Calculated properties

- monoclinic Y2O3 (No. 12): r2SCAN meta-GGA heat of formation -3.84 eV per atom [observed: Y2O3 (C): formation enthalpy = -1905.3 kJ/mol (298 K)]
- CoNiP (P4/nmm): phonons alone in PBEsol, at 300 K electron mean free path λ (300 K) 8.9 nm
- Sr2InTaO6 (No. 87): HSE06 hybrid DFT electronic dielectric constant 3.92, lowest Γ-point optical vibrational wavenumber -78 cm⁻¹, highest optical phonon frequency for q → 0 including the nonanalytic term 841 cm⁻¹
- NaBa2H2I3 (No. 44): r2SCAN meta-GGA heat of formation -1.37 eV per atom
- K2SiTe3 (No. 2): r2SCAN+rVV10 magnetic moment 0.00 Bohr magnetons per atom
- ZrSi (Fm-3m): PBEsol, at 300 K with vibrations mean atomic volume at room temperature from the PBEsol functional with lattice vibrations 19.20 A^3/atom [observed: ZrSi (Cmcm): volume = 17.49 Å³/atom (diffraction)]
- NaPdH (No. 187): DFT (PBEsol) ρ(300 K) 8.9 uOhm cm
- BeSnB2O5 (No. 14): r2SCAN meta-GGA magnetic moment 0.00 Bohr magnetons per atom
- AgSb2Se3Cl (No. 12): r2SCAN+rVV10 computed band-gap energy 0.43 eV
- Si2B2O7 (No. 1): r2SCAN+rVV10 heat of formation -2.79 eV per atom
- NaCuIn2O4 (P-3m1): r2SCAN meta-GGA volume 13.0 A^3/atom
- Ni2ZrSi (No. 194): r2SCAN meta-GGA volume 13.7 A^3/atom
- Cd5S4Br2 (No. 115): HSE06+D3 computed band-gap energy 2.53 eV
- NaCaF3 (Cmcm), no spin: r2SCAN+rVV10 heat of formation -3.66 eV per atom
- V6TcSi (No. 200): anisotropic Eliashberg theory in PBEsol superconducting transition temperature from anisotropic Eliashberg theory 1.3 K
- Ta6InGa (Pm-3): r2SCAN meta-GGA heat of formation -0.01 eV per atom